Calculated properties

compound  symmetry  case  method  remark  result  observed
Ga2 In1 N3 Zr6  C2/m, no. 12  -  DFT-r2SCAN  -  mean distance from the In site to its 12 nearest neighbours 3.136 Å  -
RbK3Na4S4  I4mm  -  DFT-HSE06  doubtful: it includes the strain energy of another functional's geometry  energy of mixing from KNaS and RbNaS in the P4/nmm structure 2.445 meV/atom  -
Fe1 Ru3  C2/m, no. 12  -  DFT-HSE06  not the ground state  volume 13 Å³/atom  -
Zn6HfO8  Fm-3m  -  DFT-PBEsol  -  elastic constant C44 70.47 GPa; Poisson's ratio (Hill average) 0.335; longitudinal speed of sound in a polycrystal 5.591 km/s; transverse speed of sound in a polycrystal 2.784 km/s; elastic Debye temperature 422.5 K  -
Nb3CrC4  Pm-3m  +2% biaxial strain in the (001) plane  DFT-HSE06  -  lowest optical phonon at the zone centre (negative if imaginary) 187.6 cm⁻¹  -
Ba2 Br7 Ca2 I1  Cm, no. 8  with the lattice vectors of Sr2Ca2IBr7  r²SCAN+D3(BJ)  -  calculated band gap 4.2 eV  -
Al1 Ir1 V6  Pm-3, no. 200  -  DFT-PBEsol  without LO-TO splitting  highest zone-center phonon 369 cm-1  -
K2 O4 Se1  I4/mmm, no. 139  -  DFT-PBEsol  -  elastic constant C44 16.43 GPa; Poisson's ratio (Hill average) 0.233; longitudinal speed of sound in a polycrystal 5.151 km/s; transverse speed of sound in a polycrystal 3.038 km/s; elastic Debye temperature 419.9 K  -
Ag2FeSnS4  Fmm2  -  DFT-PBEsol  -  volume 22 Å³/atom  Ag2FeSnS4 (I-42m): volume 22.57 Å³/atom (diffraction)
Cu2B2SSe3  C2  -  DFT-r2SCAN  -  mean electronic relative permittivity 8.607; long-wavelength refractive index (mean over directions) 2.934  -
Sr2HfSe4  I4/mmm  -  OFR2  -  formation energy -1.7 eV/atom  -
CsPSSe2  Immm  +0.8% uniaxial strain along [100]  DFT-HSE06  -  calculated smallest direct gap 2.438 eV; energy relative to the unstrained cell 0.131 meV/atom; uniaxial stress, positive in tension 0.139 GPa  -
rock-salt InN  -  -1% [111] uniaxial strain  GFN1-xTB (tight binding)  -  lowest optical phonon at the zone centre (negative if imaginary) 256.9 cm⁻¹  -
Tl2HgSiSe4  I-42m  -1.5% biaxial strain in the (100) plane  PET-OMat-S (machine-learned potential)  -  lowest optical phonon at the zone centre (negative if imaginary) 12.96 cm⁻¹  -
Rh1 Sr2  Fm-3m, no. 225  -  PET-OMat-S (machine-learned potential)  without LO-TO splitting  highest zone-center phonon 124 cm-1  -
Ge1 Rh1 Zr2  P2_1/m, no. 11  -  DFT-r2SCAN  -  density 7.859 g/cm³; mean distance to the nearest neighbour 2.684 Å; lattice constant a 5.491 Å; lattice constant b 3.984 Å; lattice constant c 7.386 Å; β of the conventional cell 110.6 °  -